{"compound": "ordered BaSrTiSe₃.₅S₀.₅", "space_group": "P1", "method": "DFT (LDA)", "calculated band gap [eV]": 1.75}
{"compound": "ScIn₂S₄", "space_group": "Imma", "method": "PET-MAD-S 1.6 (machine-learned potential)", "formation energy [eV per atom]": -1.22}
{"compound": "Ni₂Si (dinickel silicide)", "space_group": "Fm3̄m", "system": "at the lattice parameters of Ir₂Si", "method": "DFT (r2SCAN)", "density of states within about 0.2 eV of the Fermi level [states/eV per atom]": 0.586, "mean Fermi velocity [10⁵ m/s]": 5.086, "spin polarisation near the Fermi level [%]": 21.18, "largest spin moment on one atom [μB]": 0.199}
{"compound": "PdAl5", "space_group": "I4/mcm", "method": "hybrid DFT (HSE06)", "formation energy [eV per atom]": -0.38}
{"compound": "Cs₂HfCl₄Br₂", "space_group": "C2/m", "system": "under biaxial strain of +1% in the (100) plane", "method": "DFT-PBEsol", "energy relative to the unstrained cell [meV/atom]": 0.387, "mean in-plane stress, positive in tension [GPa]": 0.187}
{"compound": "BaSbH", "space_group": "R3m", "method": "GLLB-SC", "electron effective mass [electron masses]": 0.41}
{"compound": "MgAg₂SnTe₄", "space_group": "I4̄", "system": "uniaxial [100] strain of -2.4%", "method": "hybrid DFT (HSE06)", "remark": "without LO-TO splitting", "highest zone-center phonon [cm⁻¹]": 248}
{"compound": "V₃Co₆ZnGa₂", "space_group": "Immm", "method": "DFT (r2SCAN)", "formation energy [eV per atom]": -0.27}
{"compound": "2H-MoTe2", "space_group": "P63/mmc", "system": "+2% uniaxial strain along [0001]", "method": "rVV10", "calculated band gap [eV]": 0.77, "expt.": "unstrained MoTe2 (2H, P63/mmc): band gap 1.0 eV"}
{"compound": "ordered Ga₀.₅Al₀.₅N", "space_group": "R3m", "system": "uniaxial [112̄0] strain of +0.5%", "method": "DFT (r2SCAN)", "volume [Å³ per atom]": 10.9}
{"compound": "MgCdSe2", "space_group": "P-4m2", "method": "DFT (LDA)", "energy of mixing from MgSe and CdSe in the F-43m structure [meV/atom]": 1.734}
{"compound": "BeZn₄SSe₄", "space_group": "R3m", "method": "hybrid DFT (HSE06)", "volume [Å³ per atom]": 21.3}
{"compound": "MgHfPtZn", "space_group": "F4̄3m", "method": "DFT (r2SCAN)", "remark": "without LO-TO splitting", "highest zone-center phonon [cm⁻¹]": 271}
{"compound": "Cu₂FeI₄", "space_group": "I4̄2m", "method": "HSE03", "magnetic moment [μB per atom]": 0.00}
{"compound": "Y₂ZrN₃", "space_group": "P3̄m1", "system": "under an applied pressure of 12 GPa", "method": "DFT (r2SCAN)", "volume [Å³ per atom]": 12.9}
{"compound": "ordered In₀.₅Ga₀.₂₅Al₀.₂₅Sb₀.₂₅P₀.₇₅", "space_group": "P1", "method": "HISS+SOC", "calculated band gap [eV]": 1.68}
{"compound": "ZrTi₂Pd", "space_group": "P4/mmm", "method": "r2SCAN+rVV10", "density of states within about 0.2 eV of the Fermi level [states/eV per atom]": 0.944, "mean Fermi velocity [10⁵ m/s]": 2.895, "Drude plasma energy (mean over directions) [eV]": 3.885, "Drude plasma energy (in the basal plane) [eV]": 4.236, "Drude plasma energy (along c) [eV]": 3.067, "resistivity times mean free path, ρλ (mean over directions) [10⁻¹⁶ Ω m²]": 11.50}
{"compound": "CaSbO₂Cl", "space_group": "P2₁/m", "system": "under biaxial strain of +1% in the (001) plane", "method": "DFT-PBEsol", "static dielectric constant": 14.1}
{"compound": "ordered In₀.₄Ga₀.₂Al₀.₄As", "space_group": "I4̄m2", "method": "DFT-PBEsol", "volume [Å³ per atom]": 24.9}
{"compound": "VMoN₂", "space_group": "P3̄m1", "method": "LAK", "formation energy [eV per atom]": -0.78}
{"compound": "Sc₂Ru₃Sn", "space_group": "Cmmm", "method": "rev-vdW-DF2", "volume [Å³ per atom]": 16.2}
{"compound": "KNO₂ (potassium nitrite)", "space_group": "C2", "method": "DFT (r2SCAN)", "volume [Å³ per atom]": 18.1, "expt.": "KNO2 (Cm): volume 18.41 Å³/atom (diffraction)"}
{"compound": "BaPdAlSi₂", "space_group": "I4̄m2", "system": "at the lattice parameters of CaPdAlSi₂", "method": "DFT-PBEsol", "phonon-limited resistivity at 300 K [μΩ cm]": 14.6}
{"compound": "HfTaZn₂", "space_group": "P4/mmm", "method": "hybrid DFT (HSE06)", "calculated band gap [eV]": 0.00}
{"compound": "NiCu", "space_group": "R3̄m", "method": "PBEsol+DMFT", "largest lasting moment of a d shell in the paramagnet [μB]": 0.278, "largest instantaneous moment of a d shell [μB]": 1.020, "mass enhancement of the quasiparticles": 2.111}
{"compound": "γ-TiCu", "system": "under biaxial strain of +3% in the (110) plane", "method": "DFT (LDA)", "volume [Å³ per atom]": 13.8, "expt.": "unstrained TiCu (P4/nmm): volume 14.22 Å³/atom (diffraction)"}
{"compound": "Sr₂MgAlIn₂", "space_group": "Cm", "system": "uniaxial [010] strain of +0.75%", "method": "DFT (r2SCAN)", "lattice constant a [Å]": 11.72, "lattice constant b [Å]": 4.990, "lattice constant c [Å]": 8.147, "density [g/cm³]": 4.352, "mean distance to the nearest neighbour [Å]": 3.059, "shortest distance from Sr to its first shell of neighbours [Å]": 3.417}
{"compound": "Ba₄Au₂CuAgAs₄", "space_group": "Imm2", "method": "rMS-RPBEl", "remark": "doubtful: it includes the strain energy of another functional's geometry", "energy of mixing from Ba2AuCuAs2 and Ba2AuAgAs2 in the P-6m2 structure [meV/atom]": -2.050}
{"compound": "ordered Ga₀.₈Al₀.₂As₀.₆Sb₀.₄", "space_group": "R3m", "method": "MS1", "formation energy [eV per atom]": -0.29}
{"compound": "Tl₂AlH₅", "space_group": "P4/mmm", "method": "WC", "hole mass (harmonic mean over directions) [m_e]": 0.368}
{"compound": "AgAuCdSiS₄", "space_group": "I4̄", "method": "DFT (LDA)", "volume [Å³ per atom]": 21.1}
{"compound": "Mo2C", "space_group": "P-3m1", "system": "on the lattice of Ta2C", "method": "hybrid DFT (HSE06)", "density of states within about 0.2 eV of the Fermi level [states/eV per atom]": 0.490, "mean Fermi velocity [10⁵ m/s]": 6.491}